DFT results

Calculations on CMoN2Nb2 [P3m1] with r2SCAN yield a theoretical density of 8.281 g cm⁻³, an average nearest-neighbor distance of 2.158 Å, an a-axis length of 3.111 Å, a unit cell dimension c of 7.698 Å and a mean Mo-site bond distance (CN = 6) of 2.216 Å.
Calculations on CuInCr4S8 [F-43m] with PBE yield a volume of 18.5 Å³/atom.
Calculations on LiMg7 [P-6m2] with AM05 yield a volume of 22.1 Å³/atom.
With LDA, we obtain for GaN3Sc2 [P-3m1] (-2.4% uniaxial strain along [11-20]) a volume of 10.2 Å³/atom.
Calculations on Nb2RuFe [P4/mmm] with PBEsol yield a formation energy from the elements of -0.15 eV/atom.
Calculations on Ni4N [Pm-3m] (+0.5% biaxial strain in the (110) plane) with LDA yield an average DOS within approximately ±0.2 eV of the Fermi level of 1.554 states/eV per atom, a near-EF spin polarization of -33.03 %, a maximum site-projected spin moment of 0.563 μ_B, an E_strained − E_unstrained of 0.410 meV atom⁻¹ and an average in-plane stress (σxx + σyy)/2 (tensile > 0) of 1.500 GPa.
Calculations on AgZn [P4/mmm] (started as P4/mmm) with PBEsol yield an average DOS within approximately ±0.2 eV of the Fermi level of 0.243 states/eV per atom, a mean Fermi velocity ⟨vF⟩ of 14.35 10⁵ m/s, a shear modulus (VRH average) of 23.76 GPa, an aggregate Young's modulus Y (VRH) of 66.66 GPa, a C11 of 126.1 GPa and a C12 of 106.0 GPa.
With PET-MAD-S 1.6+D3(BJ) (machine-learned potential), we obtain for ordered Hf0.5Zr0.25Ti0.25O2 [C222] (+0.5% biaxial strain in the (001) plane) a volume of 13.4 Å³/atom.
With r2SCAN, we obtain for zircon-type LuO4P [I41/amd] a volume of 11.5 Å³/atom. When it is measured, the volume is 11.45 Å³/atom (diffraction).
With r2SCAN, we obtain for CrMo5N8Zr2 [P2/m] (at 3 GPa) a volume of 10.2 Å³/atom.
With PET-OMat-S (machine-learned potential), we obtain for ordered Si0.5Ge0.5 [P-6m2] (-0.8% uniaxial strain along [11-20]) a lowest zone-center optical phonon frequency (negative if imaginary) of 51.72 cm⁻¹.
With r2SCAN, we obtain for AuNiSi4 [P4/mmm] (at 6 GPa) (remark: doubtful) an average DOS within approximately ±0.2 eV of the Fermi level of 0.335 states/eV per atom.
Calculations on ordered In0.5Al0.5As0.5P0.5 [Pm] with PBE yield a lowest zone-center optical phonon frequency (negative if imaginary) of 55.87 cm⁻¹.
Calculations on CoPSe3 [R-3] (at 8 GPa) with r2SCAN+rVV10 yield a relative change in volume ΔV/V0 of -13.39 %.
Calculations on O2PbSTi [P4mm] with PBEsol yield an a-axis length of 3.800 Å, a unit cell dimension c of 5.683 Å, a theoretical density of 6.458 g cm⁻³ and an average nearest-neighbor distance of 2.134 Å.
With r2SCAN+D3(BJ), we obtain for a sheet of Bi2Te2Se (+1.6% biaxial strain in its plane) a hole effective mass (harmonic mean over directions) of 0.574 m_e, an E_strained − E_unstrained of 3.548 meV atom⁻¹ and an average in-plane stress (tensile positive) of 1.253 N/m.
Calculations on Al2CS [R3m] (-2.4% biaxial strain in the (0001) plane) with PBE yield an electron band mass of 0.33 m_e.
With PBE, we obtain for LiPd7 [Fm-3m] an average DOS within approximately ±0.2 eV of the Fermi level of 1.549 states/eV per atom.
With B3LYP, we obtain for ordered Cd0.5Mg0.5S0.75Se0.25 [Pmm2] a computed minimum vertical band gap of 3.198 eV.
With SevenNet-0 (machine-learned potential), we obtain for ordered Hf0.5Zr0.5N [P4/mmm] (+2% uniaxial strain along [100], other dimensions held) an E_strained − E_unstrained of 5.670 meV atom⁻¹ and a σ (uniaxial, tension positive) of 7.470 GPa.
Calculations on ordered HfSSe0.5Te0.5 [P3m1] with PBE+D3(BJ) yield a volume of 23.8 Å³/atom.
With PBE+D3(BJ), we obtain for PtSSe [P3m1] (P3m1 order with 40% unlike pairs) a volume of 18.5 Å³/atom.
Calculations on Si4TiVW2 [Pmm2] with PBE yield a volume of 14.6 Å³/atom.
Calculations on MgH2 [Fm-3m] with LDA (VWN) yield an average DOS within approximately ±0.2 eV of the Fermi level of 0.088 states/eV per atom.